DFT results

When Mn2FeNi9 (P4/mmm) is calculated with WC, the density of states within about 0.4 eV of the Fermi level is 0.875 states/eV per atom, the spin polarisation near the Fermi level is -18.33 % and the largest spin moment on one atom is 3.217 μB. When In2GaAlO6 (P-6m2) is calculated with DFT (LDA), the volume is 11.0 Å³/atom. We ran DFT (LDA) on SnMgS2 (#129) (external pressure of 6 GPa) and found that its volume is 19.3 Å³/atom. We ran PET-OMat-S (machine-learned potential) on TiIn2NiO6 (#187) and found that its lowest optical phonon at the zone centre (negative if imaginary) is -36.53 cm⁻¹. When Al2PAs (P-4m2) (+5.4% shear strain between [100] and [001]) is calculated with DFT-PBE (remark: doubtful), the mean electronic relative permittivity is 8.868 and the long-wavelength refractive index (mean over directions) is 2.978. When LuScAlN3 (Imm2) is calculated with DFT (LDA), the formation energy is -1.88 eV/atom. We ran DFT-PBEsol on a 2D sheet of FeCuCl4 (biaxial in-plane strain ε = +0.5%) and found that its magnetic moment is 0.83 μB/atom. We ran DFT-PBEsol on ScBi2FeO6 (R3) (-1.5% uniaxial strain along [0001]) (remark: not the ground state; without LO-TO splitting) and found that its highest zone-center phonon is 636 cm-1. When FeMgF4 (#65) (-1.5% uniaxial deformation along [001]) is calculated with DFT-PBEsol, the magnetic moment is 0.67 μB/atom. We ran DFT-PBE on ReMo3S8 (#187) (remark: doubtful: it includes the strain energy of another functional's geometry) and found that its formation energy is -0.71 eV/atom. When ilmenite cadmium metastannate (#148) is calculated with PBE+D3, the computed band gap is 0.93 eV. In experiments on CdSnO3 (R-3), the band gap is 3.07 eV (ilmenite). We ran PBE0@PBE on AlGa2N3 (#156) and found that its computed smallest direct gap is 4.333 eV. Experiment gives AlGa2N3 (alloy, P63mc) a band gap of 4.09 eV (film, photoluminescence peak). We ran PBE+D3(BJ) on MoSnSSe3 (#156) and found that its density is 6.254 g/cm³, its mean distance to the nearest neighbour is 2.600 Å, its lattice constant a is 3.451 Å, its lattice constant c is 12.45 Å and its mean distance from the Sn site to its 6 nearest neighbours is 2.698 Å. When InGa2N3 (P63mc) (+2% uniaxial strain along [11-20]) is calculated with DFT-r2SCAN, the mean transverse strain is -0.527 %. We ran PBE+D3(BJ) on MoNbS3Se (#156) (external pressure of 4.5 GPa) and found that its volume is 17.3 Å³/atom. We ran MEAM (force field) on MnFe2Ni3 (C2/m) and found that its shear modulus (Hill average) is 64.19 GPa, its Young's modulus (Hill average) is 171.5 GPa, its Poisson's ratio (Hill average) is 0.336, its longitudinal speed of sound in a polycrystal is 5.615 km/s, its transverse speed of sound in a polycrystal is 2.793 km/s and its elastic Debye temperature is 413.1 K.